Computed values

Formula; Symmetry; Theory; Remark; Result; experimental value
tetragonal CoPt (101) on a cubic BAs (110) substrate; -; r2SCAN+rVV10; -; "minimum distance across the interface d_min 2.07 angstrom; interface dipole 0.000380 eV"; -
hexagonal SrIn₂P₂ (101̄0) on a β-BaCu₄S₃ (011) substrate; -; r2SCAN+rVV10; -; "work of separation 0.740 J/m2; minimum distance across the interface d_min 2.53 angstrom; interface dipole -0.750 eV"; -
AuPt on amorphous Al2O3; -; r²SCAN; a learned potential made the glass; "work function of the metal surface exposed by separating the interface 5.29 eV; unrelaxed work of adhesion 0.828 J/m2"; -
face-centered cubic Pt (100) on a tetragonal Zr₅Te₄ (110) substrate; -; r2SCAN+rVV10; -; "work of separation 2.80 J/m2; minimum distance across the interface d_min 2.52 angstrom; ΔΦ (Pt relative to Zr₅Te₄) 2.22 eV"; -
face-centered cubic Au (111) on a rhombohedral Bi (011̄2) substrate, fit 4; -; r2SCAN+rVV10; -; "work of separation 1.30 J/m2; minimum distance across the interface d_min 2.94 angstrom; ΔΦ (Au relative to Bi) 1.25 eV"; -
cubic ScN (100)/t-ZrO₂ (001) junction; -; r2SCAN+rVV10 with HSE06 band edges; -; "valence band lineup (ScN measured from ZrO₂) 3.01 eV; conduction band lineup (ScN measured from ZrO₂) -1.75 eV"; -
In(101) on Ga2O3(0001) (corundum structure); -; r2SCAN+rVV10 with HSE06 band edges; -; n-type barrier height 1.47 eV; -
Imma Ca3GeO(121) on Pm-3m Ca3SnO(110); -; r2SCAN+rVV10 with HSE06 band edges; -; "valence band lineup (Ca₃GeO measured from Ca₃SnO) -0.363 eV; conduction band lineup (Ca₃GeO measured from Ca₃SnO) 0.00551 eV"; -
trigonal PtSe₂ (0001)/cubic CaF₂ (111) interface; -; r2SCAN+rVV10 with HSE06 band edges; this method failed a lab check: a barrier's change between two metals on one substrate; "n-type barrier height 4.98 eV; p-type barrier height 4.51 eV"; -
tetragonal InO; I4/mmm; r²SCAN; -; net magnetic moment μ 0.00 μB/atom; -
W2B; I4/mcm; r²SCAN; -; mean atomic volume 12.3 A^3/atom; volume = 12.26 Å³/atom (diffraction)
trigonal HfSe₂ (0001)/hexagonal BN (0001) junction; -; r2SCAN+rVV10 with HSE06 band edges; -; "valence band lineup (HfSe₂ measured from BN) 0.951 eV; conduction band lineup (HfSe₂ measured from BN) -3.57 eV"; -